Lattice constant a, by material and method

Be2BO3F (R-3c)
- calculated, hybrid DFT (HSE06): 4.431 Å
- measured: 4.443 Å (153 K, diffraction)

Li2MnF6 (P-3m1)
- calculated, DFT (PBEsol): 8.496 Å
- calculated, PBE+U: 8.649 Å
- measured: 8.42 Å (diffraction)

KErS2 (R-3m)
- calculated, DFT (PBEsol): 3.995 Å
- measured: 3.994 Å (single crystal, single-crystal X-ray diffraction)

SiBiTe3 (R-3)
- calculated, r2SCAN+D3(BJ): 7.297 Å
- calculated, HSE06+D3: 7.278 Å
- measured: 7.27 Å (powder X-ray diffraction)